First-principles data

MgZnTe2, (110) film, about 11 Å thick; LDA; ionization potential (IP): 5.66 eV
K2CdCl4 in C2/m, (100) surface, 11.5-Å-thick slab; HISS; ionization potential (IP): 7.60 eV
Zr3S2Se3Te, two-dimensional structure; HSE06; ionization potential (IP): 5.60 eV
AgZn2AlSe4 in I-42m, (100) surface, 5.8-Å-thick slab; vdW-DF-cx; ionization potential (IP): 5.44 eV
Ir2NiO6 in P42/mnm, (001) surface, 4.6-Å-thick slab; HSE12s (remark: doubtful); ionization potential (IP): 6.09 eV
YTlGeBr6, (11-20)-cut slab, thickness ≈ 14 Å, indices referred to the ordered cell, Cl substituted for the outermost Br; HISS; ionization potential (IP): 7.14 eV
CdZn2S3 in P31m, (10-10) surface, 17.5 Å film; BLYP+D3; ionization potential (IP): 5.47 eV
cadmium germanium nitride (CdGeN2) in I-42d, (110) surface, 3.5-Å-thick slab; PBEsol; ionization potential (IP): 5.52 eV
MgCdZn4O6 in C2/m, (100) surface, 13.0 Å film; PBEsol; ionization potential (IP): 5.50 eV
Ca2MgO3 in P-3m1, (11-20) surface, 9.7-Å-thick slab; r²SCAN; ionization potential (IP): 4.01 eV
Ag2WSe4 in I-42m, two-dimensional structure, 2-layer-thick film; r2SCAN+rVV10; ionization potential (IP): 5.37 eV
Sn3GeS4Se4 in Pm, sheet, 2 layers; HSE06+D3; ionization potential (IP): 6.46 eV
MgCd4Se5 in I-4, (100) surface, 19.1-Å-thick slab; LDA; ionization potential (IP): 5.72 eV
tricalcium aluminate (Ca3Al2O6) in I4/mmm, (101) surface, 7.2-Å-thick slab; vdW-DF3-opt1; ionization potential (IP): 5.31 eV
Mn2Ta2O7 in C2/m, (010) surface, 8.9 Å film; HSE06 (remark: not the ground state); ionization potential (IP): 6.58 eV
hafnia (HfO2) in P42/nmc, (100) surface, 7.1-Å-thick slab; PBEsol (remark: doubtful: the cells may differ in a second way, such as a distortion that only some of them made, so their differences needn't come from the stated change); ionization potential (IP): 5.79 eV
calcium hexafluorotitanate (CaTiF6) in Fm-3m, (001) surface, 12.3-Å-thick slab; r²SCAN; ionization potential (IP): 9.69 eV
Ca2SF2, (11-20)-cut slab, thickness ≈ 10 Å, indices referred to the ordered cell, Zn substituted for the outermost Ca; HSE06; ionization potential (IP): 7.15 eV
Ca2MoO5 in C2, (100) surface, 12.9-Å-thick slab; LAK; ionization potential (IP): 5.59 eV
cesium silver bismuth chloride (Cs2AgBiCl6) in I4/m, (100) surface, 3.8-Å-thick slab; HSE06; ionization potential (IP): 5.83 eV; vs measured: Cs2AgBiCl6 (Fm-3m): ionisation energy = 6 eV (film, UPS)
NaSnBr3, Cl substituting for Br (next to 3 Na and 3 Sn) in a sheet, 1 in 12; r²SCAN; ionization potential (IP): 6.55 eV
Mg2BrI3 in Pm, two-dimensional structure, 1-layer; HSEsol; ionization potential (IP): 7.02 eV
MgTi3O6, (11-20)-cut slab, thickness ≈ 8 Å, indices referred to the ordered cell, N substituted for the outermost O; r²SCAN; ionization potential (IP): 6.20 eV
lanthanum yttrium sulfide (LaYS3) in P21/m, (001) surface, 15.6-Å-thick slab; r²SCAN; ionization potential (IP): 6.04 eV
LaCuS2 in P3m1, (11-20) surface, 12.1-Å-thick slab; PBEsol+D3(BJ); ionization potential (IP): 4.07 eV
YSiTe3 in P-31m, sheet, 3 layers; optB88-vdW; ionization potential (IP): 5.79 eV
MgCdZnTe3 in Imm2, (010) surface, 4.5-Å-thick slab; r2SCAN+rVV10; ionization potential (IP): 5.75 eV
YBO2Se in Cmc21, (100) surface, 8.4-Å-thick slab; PBEsol; ionization potential (IP): 5.05 eV
MgZn2WN4 in I-42m, (100) surface, 11.7 Å film; LDA; ionization potential (IP): 6.01 eV
KZn4P3 in R-3m, (11-20) surface, 4.0-Å-thick slab; LDA; ionization potential (IP): 4.38 eV
BaAg2GeS4 in I222, (010) surface, 10.3-Å-thick slab; PBEsol; ionization potential (IP): 5.12 eV
magnesium orthogermanate (Mg2GeO4) in Fddd, (001) surface, 5.4-Å-thick slab; HISS; ionization potential (IP): 8.28 eV